Computed values

## K2Zn6O7 (P42/mnm)
MACE-MPA-0 (machine-learned potential) results
mean atomic volume: 13.8 A^3/atom
expt.: K2Zn6O7 (P42nm): volume 13.20 Å³/atom (diffraction)